First-principles data

Sc6P5Se (C2/m)
functional: r2SCAN meta-GGA
shear modulus: 71.7 GPa
elastic modulus (E): 174 GPa
Poisson ratio: 0.21
mass density: 3.66 g/cm3
modulus of hydrostatic compression: 101 GPa
universal anisotropy: 0.27

YPt4In6 (I-42m)
functional: r2SCAN meta-GGA
formation enthalpy: -0.7 eV atom⁻¹

C22H29BO4 (P1)
functional: r²SCAN+rVV10
per-atom electron population of the occupied O(2p) states: 4.6
centre of gravity of the occupied O 2p states with respect to the top of the valence band: -4.20 eV

Mg7In2 (P-31m)
functional: r2SCAN meta-GGA
per-atom electron population of the occupied In(5s) states: 1.6
In 5s-band center vs. EF (occupied states): -5.29 eV
per-atom electron population of the occupied In(5p) states: 3.0
In 5p-band center vs. EF (occupied states): -2.91 eV

MoSe2 (P-6m2)
functional: r²SCAN+rVV10
rate of change of the band gap with pressure: -111 meV/GPa
calculated change in band gap per unit volumetric strain: 3.15 eV
calculated direct band gap deformation potential ∂Eg,dir/∂ln V: -0.85 eV
modulus of hydrostatic compression: 28.4 GPa
experiment: MoSe2 (P63/mmc): bulk modulus = 45.7 GPa

MgAg4Ga3 (C2/m)
functional: r2SCAN meta-GGA
DOS(EF): 0.28 per eV per atom

Ba(SCN)2 (C2/c)
functional: r2SCAN meta-GGA
rate of change of the band gap with pressure: -9.7 meV/GPa
calculated change in band gap per unit volumetric strain: 0.16 eV
calculated direct band gap deformation potential ∂Eg,dir/∂ln V: 0.43 eV
modulus of hydrostatic compression: 16.8 GPa

EuNiIn4 (Cmcm)
functional: r2SCAN meta-GGA
DOS(EF): 0.39 per eV per atom

Y2Cu3Au (Fmmm)
functional: r2SCAN meta-GGA
reflection dip wavelength λ_dip: 470 nm
reflectivity at the dip: 39 %

LuFe4Al8 (I4/mmm)
functional: r2SCAN meta-GGA
volume: 14 A^3/atom
experiment: volume = 14.77 Å³/atom (diffraction)

BaLaCuTe3 (P21/m)
functional: r²SCAN+rVV10 shifted to the HSE06 gap
calculated optical absorption onset relative to Eg: 0.87 eV
photon energy at which the direct absorption coefficient reaches 10 μm⁻¹: 2.61 eV
direct absorption coefficient at 589 nm: 1.3 per μm
photovoltaic efficiency limit of a 0.5 μm film from direct optical transitions: 14.8 %

GaSb4F13 (I-4)
functional: r2SCAN meta-GGA
Sb quadrupolar coupling magnitude: 481 MHz
highest Sb NQR frequency: 144 MHz